Simulation summary

Task: estimate the PBEsol result for Sc3InN4(110) in P4/mmm (film thickness 9.0 Å).
Answer: avg. NN distance r_NN 2.188 Å, height difference between the highest and lowest nuclei in the film 6.927 Å and minimum interatomic distance 2.150 Å

Q: What does PBE give for NaCl-type yttrium bismuthide(001) (film thickness 15.8 Å)?
A: The surface energy per unit area is 0.48 J m-2.

In experiments on bulk In3PAs2 (alloy, F-43m), the band gap is 0.7 eV (0 K, transmission edge and photoluminescence).
Q: What does HSEsol give for the (110) surface of In3PAs2 in C2221 (17.1 Å film)?
A: The computed E_g is 1.40 eV.

In experiments on SnF2 (C2/c), the density is 4.85 g/cm³ (293 K).
Q: What does PBE give for SnF2 (tin(II) fluoride) in P41212?
A: The lattice parameter along the a axis is 5.267 Å, the unit-cell edge length c is 8.461 Å, the ρ is 4.434 g cm⁻³, the avg. NN distance r_NN is 2.139 Å and the minimum interatomic distance is 2.139 Å.

Task: estimate the PET-OMAD-S (machine-learned potential) result for the (010) face of AgCuS (silver copper sulfide) in Pnma (film thickness 4.0 Å).
Answer: surface energy per unit area 0.37 J m-2

Task: estimate the PBEsol result for NaLiCO3 (lithium sodium carbonate) in C2/m (remark: doubtful).
Answer: hole effective mass m_h* harmonically averaged over directions 2.394 m0

Q: What does PBEsol give for Pb2NiWO6 (lead nickel tungstate) in Fm-3m (remark: doubtful)?
A: The hole effective mass m_h* harmonically averaged over directions is 0.718 m0.

Q: What does PBEsol give for a (110) surface slab of TiO2 (titania) (ca. 10 Å thick, outermost oxygen exchanged for selenium)?
A: The spin polarization ratio near the Fermi energy is 25.24 % and the highest spin magnetic moment among all atomic sites is 0.219 μB.

Q: What does PBEsol give for InGaAl2Sb4 in Cm?
A: The computed lowest direct band-gap energy E_dir is 0.375 eV.

Q: What does PBEsol give for InAl2P2As(11-20) in P3m1 (film thickness 10.0 Å)?
A: The electron affinity (EA) is 4.51 eV.

Measurements on LiNbO3 (R3c) find an electron affinity of 1.5 eV.
Q: What does PBE give for the (11-20) surface of ferroelectric LiNbO3 in R3c (7.7 Å film)?
A: The electron affinity (EA) is 4.38 eV.

Q: What does PET-OMAD-S (machine-learned potential) give for TiWO5 in Pmn21?
A: The wavenumber of the lowest-lying optical phonon at the Brillouin zone centre (negative if imaginary) is 26.25 cm⁻¹.